Formula & Symmetry & Case & Method & Remark & VBM depth below vacuum [eV] & expt. \\
\hline
rhombohedral chromium tribromide & - & sheet, 2 monolayers & r2SCAN+rVV10 & - & 6.9 & - \\
aluminum nitride (AlN) & - & (10-10) slab, t$_{film}$ = 8.1 Å & HSE06@PBE & - & 6.5 & AlN (P63mc): ionisation energy 9.5 eV (air-exposed epitaxial film, unchanged after sputter and anneal, synchrotron ARUPS) \\
YScN$_{2}$ & P4/mmm, no. 123 & (110) slab, t$_{film}$ = 11.8 Å & DFT-PBE & - & 3.2 & - \\
Be$_{2}$BiI & P3m1, no. 156 & (11-20) slab, t$_{film}$ = 6.2 Å & DFT-PBEsol & doubtful: the cells may differ in a second way, such as a distortion that only some of them made, so their differences needn't come from the stated change & 4.2 & - \\
HgTe & F-43m & (110) surface, 14.1 Å film & LAK & - & 5.0 & HgTe (F-43m): ionisation energy 5.5 eV (photoelectric threshold) \\
GeSi$_{2}$C$_{2}$Sn & P3m1, no. 156 & (11-20) slab, t$_{film}$ = 3.5 Å & DFT-PBEsol & - & 5.1 & - \\
Mo$_{2}$S$_{3}$Se & Cm, no. 8 & sheet, 2 monolayers & rev-vdW-DF2 & doubtful & 5.2 & - \\
titanium dioxide-II & - & (001) slab, t$_{film}$ = 9.9 Å & SCAN & - & 7.4 & TiO2 (P42/mnm): ionisation energy 7.36 eV (single crystal, (001) face, photoelectron spectroscopy) \\
Ga$_{3}$Se$_{2}$S & Cm, no. 8 & sheet, 1L nanosheet & PBE+D3(BJ) & - & 6.0 & - \\
α-cristobalite silica & P4$_{1}$2$_{1}$2, no. 92 & (001) slab, t$_{film}$ = 6.9 Å & DFT (LDA) & - & 8.1 & SiO2 (amorphous): ionisation energy 9.4 eV \\
W$_{2}$Mo$_{2}$S$_{5}$Se$_{3}$ & Cm, no. 8 & sheet, 2 monolayers & PBE+D3(BJ) & doubtful & 4.9 & - \\
SnSSe & P2$_{1}$/m, no. 11 & sheet, 2 monolayers & PBE+D3(BJ) & - & 6.1 & - \\
gallium tantalate (GaTaO$_{4}$) & Pmc2$_{1}$, no. 26 & (010) slab, t$_{film}$ = 15.0 Å & DFT-PBE & - & 7.6 & - \\
TiSnS4 & - & (110) film, about 8 Å thick (on the ordered crystal's own axes), with Se for the outermost S & DFT-r2SCAN & - & 6.3 & - \\
lanthanum copper oxyselenide (LaCuOSe) & P4/nmm, no. 129 & (100) slab, t$_{film}$ = 4.1 Å & DFT-PBEsol & - & 4.1 & - \\
boron nitride (BN) & P-6m2, no. 187 & sheet, 3 monolayers & DFT (LDA) & - & 6.0 & - \\
monoclinic GaAlO3 & C2/m & (100) surface, 11.5 Å film & SCAN & - & 7.1 & - \\
Sn$_{2}$S$_{3}$Se & C2/m, no. 12 & sheet, 2 monolayers & r2SCAN+D3(BJ) & - & 6.5 & - \\
lanthanum lutetium oxide (LaLuO$_{3}$) & P2$_{1}$/m, no. 11 & (010) slab, t$_{film}$ = 5.6 Å & DFT-r2SCAN & - & 3.9 & - \\
CdZnTe$_{2}$ & P3m1, no. 156 & (11-20) slab, t$_{film}$ = 6.8 Å & PBE+D4 & - & 5.4 & - \\
ZrSnS4 & P2/m & sheet, 2 layers & r2SCANh & - & 7.3 & - \\
BiSbI$_{6}$ & R3, no. 146 & sheet, 1L nanosheet & PBE+D3(BJ) & - & 6.2 & - \\
cadmium metagermanate (CdGeO$_{3}$) & R-3c, no. 167 & (11-20) slab, t$_{film}$ = 10.6 Å & DFT (LDA) & doubtful: the cells may differ in a second way, such as a distortion that only some of them made, so their differences needn't come from the stated change & 6.5 & - \\
Ga$_{4}$AlP$_{5}$ & I-4, no. 82 & (100) slab, t$_{film}$ = 17.4 Å & HSE06@PBE & - & 5.0 & - \\
Sn$_{4}$Se$_{3}$S$_{5}$ & Cm, no. 8 & sheet, 1L nanosheet & DFT (LDA) & doubtful & 6.4 & - \\
zinc-blende AlAs & F-43m & (110) surface, 4.1 Å film & DFT-PBE & - & 5.6 & AlAs (F-43m): ionisation energy 6 eV \\
Ag$_{2}$BrI & R3m, no. 160 & (11-20) slab, t$_{film}$ = 4.5 Å & DFT-PBEsol & - & 5.5 & - \\
BaSnS2 & P21/c & (010) surface, 6.2 Å film & DFT-PBE & - & 3.9 & - \\
Rb$_{4}$PtPdC$_{4}$ & P-3m1, no. 164 & (11-20) slab, t$_{film}$ = 8.0 Å & PBE0@PBE & - & 3.8 & - \\
Na$_{2}$BrCl & P4/mmm, no. 123 & (110) slab, t$_{film}$ = 8.7 Å & PBE0@PBE & - & 7.9 & - \\
indium antimonide (InSb) & - & (10-10) film, approximately 12 Å thick, with Bi on the outermost Sb sites & HSEsol & - & 4.5 & - \\
BeZnSTe & R3m & (11-20) surface, 7.8 Å film & DFT-PBE & - & 5.3 & - \\